DFT results

Crystal  Symmetry  System  Functional  Remark  Volume [Å³/atom]  experiment
GaAl4P4As  No. 160  at 2 gigapascals  PET-OMat-S (machine-learned potential)  -  20.9  -
ordered Si0.5Ge0.5  No. 12  -  Tersoff (force field)  -  21.3  -
ordered In0.2Ga0.8As  No. 160  at 2 gigapascals  GFN1-xTB (tight binding)  -  23.5  -
ordered Sn0.4Si0.6  No. 44  -  LDA  -  24.4  -
Ge4C  No. 12  -  LDA  -  17.2  -
BiNbO4  No. 65  -  PBEsol  -  14.0  BiNbO4 (P-1): volume 13.55 Å³/atom (diffraction)
WMoSe3Te  P3m1  -4.5% uniaxial strain along [1-100]  rev-vdW-DF2  -  21.1  -
V3PtZn8  No. 123  -  MACE-MPA-0 (machine-learned potential)  not the ground state  14.3  -
ordered ZnSe0.5Te0.5  No. 156  -  PBEsol  -  25.0  -
LaScAl2O6  No. 123  -  PBE  -  10.4  -
Li6O2ClBr  No. 123  -  LDA  -  11.1  -
NaCr7O12  Im-3  -  PBE+U  -  10.3  -
TeSO6  R-3  at 1.5 GPa  PET-MAD-S 1.6 (machine-learned potential)  -  9.4  -
GaP  -  -  PBEsol  -  20.1  volume 20.24 Å³/atom (diffraction)
WMo2ReSe8  No. 25  -2% (010) biaxial strain  PBE+D3(BJ)  -  19.0  -
ordered Sn0.5Si2.5N4  No. 166  -  revTPSS  -  9.2  -
CoFe  Pm-3m  -  LDA  -  10.6  volume 11.66 Å³/atom (diffraction)
TiCo2NiSi2  Pmc21  +3% uniaxial strain along [100]  PET-OMat-S (machine-learned potential)  -  11.9  -
FePtPdNi  Pmmm  +1% uniaxial strain along [010]  MACE-MPA-0 (machine-learned potential)  -  13.7  -
RhCoCu4Al6  No. 10  -  LDA  -  13.1  -
cubic perovskite CaHfO3  Pm-3m  at 9 GPa  PET-OMat-S+D3(BJ) (machine-learned potential)  -  13.0  -
cubic perovskite PbSnO3  -  -  PBEsol  -  14.2  PbSnO3 (Fd-3m): volume 15.39 Å³/atom (diffraction)
Sr4As2O  No. 139  -1.5% uniaxial deformation along [110]  PBEsol  -  26.7  -
MgZn2O3  Cm  +0.8% biaxial strain in the (001) plane  LDA  -  11.5  -
Pb2TiSnO6  Pmm2  -  PBEsol  -  13.2  -
Mg4SSe2Te  No. 25  -  PBEsol  -  26.8  -
Cd2MnO4  No. 69  at 7.5 gigapascals  PBEsol  -  10.8  -
rock-salt SnTe  Fm-3m  -  CHGNet 0.3.0 (machine-learned potential)  -  33.0  volume 31.55 Å³/atom (diffraction)
InAlSe3  No. 148  -  PBEsol  -  22.8  -
MgHfSi2O7  No. 5  -3% uniaxial deformation along [010]  PBE  -  11.6  -
CdSn5O6  No. 35  -  LDA  -  16.3  -
CoPt3AgCd3  No. 99  -  PBE  -  17.1  -